Computed values

When the (110) facet of ordered Zr0.5Ti0.5N (space group P4/mmm, tetragonal) (4.4 Å thick film) is calculated with PBE, the surface formation energy is 1.3 J/m2. When the (11-20) facet of ScRbO2 (space group R-3m, rhombohedral) (8.0 Å thick film) is calculated with PBE, the ionisation energy is 3.3 eV. When the (11-20) facet of GaInPAs (space group R3m, rhombohedral) (6.2 Å thick film) is calculated with SCAN (remark: doubtful: it includes the strain energy of another functional's geometry), the surface formation energy is 0.7 J/m2. When W3Ge2Si4 (space group C2/m) is calculated with PET-MAD-S 1.6 (machine-learned potential) (remark: without LO-TO splitting), the maximum zone-center phonon frequency (no LO-TO splitting) is 416 cm^-1. We ran PET-OMAD-S (machine-learned potential) on Al8P3As2Sb3 (space group Pm, monoclinic) and found that its formation energy from the elements is -0.3 eV/atom. We ran PBE on the (111) facet of PbF2 (lead(II) fluoride) (space group Fm-3m, cubic) (6.8 Å thick film) and found that its calculated minimum direct band gap is 4.651 eV. When bulk PbF2 (cubic, Fm-3m) is measured, the band gap is 5.0 eV. We ran PBE on the (11-20) facet of ordered TaAs0.5P0.5 (space group P-6m2, hexagonal) (8.4 Å thick film) and found that its average distance from each atom to its closest neighbor is 2.523 Å, its vertical distance between the film's topmost and bottommost nuclei is 7.446 Å and its shortest interatomic distance d_min is 2.467 Å. When a 2D form of 3R-tungsten disulfide (3L) is calculated with r2SCAN+rVV10 (remark: doubtful), the ionisation energy is 5.2 eV. When WS2 (R3m) is measured, the ionisation energy is 5.74 eV (film, 1 layer). We ran PBE on the (11-20) facet of Sn2AuNi (space group P-3m1, trigonal) (6.3 Å thick film) and found that its surface formation energy is 0.8 J/m2. When a slab model of the (111) surface of Ni (nickel) (thickness ≈ 12 Å) is calculated with PBEsol, the average DOS within approximately ±0.2 eV of the Fermi level is 1.818 states/eV per atom, the degree of spin polarisation around E_F is -81.24 % and the highest spin moment of any atom is 0.740 μB. We ran PBE on a neutral Li vacancy (site 1 of 2) in Li4GeSiS6 (space group Cm) (36-atom cell) and found that its calculated widest DOS gap near the Fermi level E_F is 2.152 eV and its calculated HOMO-LUMO gap is 0.000 eV. We ran PBEsol on a neutral vacancy on the Si sublattice (8-fold site) in Ba3Si4 (space group P42/mnm, tetragonal) (28-atom supercell, Ba-rich conditions) and found that its defect formation enthalpy ΔH_f is 0.2 eV. We ran WC on V3NbO10 (space group Amm2) (remark: doubtful) and found that its hole eff. mass (directional harmonic avg.) is 1.799 m₀. We ran PBEsol on B4P3N (space group P63mc, hexagonal) and found that its formation energy from the elements is -0.4 eV/atom. When the (100) facet of CuCsO (space group Cmcm, orthorhombic) (8.9 Å thick film) is calculated with MACE-MPA-0+D3(BJ) (machine-learned potential), the surface formation energy is 0.4 J/m2. We ran r2SCAN on a neutral Hg vacancy (site 5 of 5) in Hg5S3Te2 (space group Cm) (30-atom cell) and found that its mean radial shift ⟨Δr⟩ of the defect's first neighbours (negative if inward) is -0.388 Å and its displacement d_max of the most displaced host atom is 0.435 Å. We ran PBEsol on neutral interstitial Si in WSiC2 (space group P63mc, hexagonal) (32-atom host supercell, chemical potentials taken from the elemental phases) and found that its defect formation enthalpy ΔH_f is 1.1 eV. We ran MACE-MPA-0+D3(BJ) (machine-learned potential) on a 2D form of Janus SnSSe (3L) and found that its cleavage energy E_cl is 0.4 J/m2. When Zn3SSeTe (space group Cm) is calculated with PBE+D3(BJ) (remark: doubtful), the hole eff. mass (directional harmonic avg.) is 0.232 m₀. We ran HSE06@PBE on the (100) facet of MgKAs (space group P4/nmm, tetragonal) (11.4 Å thick film) and found that its calculated electronic band gap is 1.4 eV. When a neutral vacancy on the Sn sublattice in ordered Sn0.25Si0.75 (space group P-6m2, hexagonal) (32-atom supercell, Si-rich conditions) is calculated with r2SCAN, the defect formation enthalpy ΔH_f is 2.3 eV. When the (010) facet of AlIn2As2Sb (space group Imm2, orthorhombic) (4.3 Å thick film) is calculated with SevenNet-0 (machine-learned potential), the surface formation energy is 0.4 J/m2. We ran r2SCAN on a neutral Mg vacancy (site 2 of 3) in Mg3CdZn2O6 (space group P3m1) (36-atom cell) and found that its total spin moment per cell is 1.997 μB and its highest spin moment of any atom is 0.415 μB. When distorted antiperovskite Ca3NAs is calculated with MACE-MPA-0 (machine-learned potential), the cell volume per atom is 22 Å3/atom. Experiment gives it a volume of 21.59 Å³/atom (diffraction).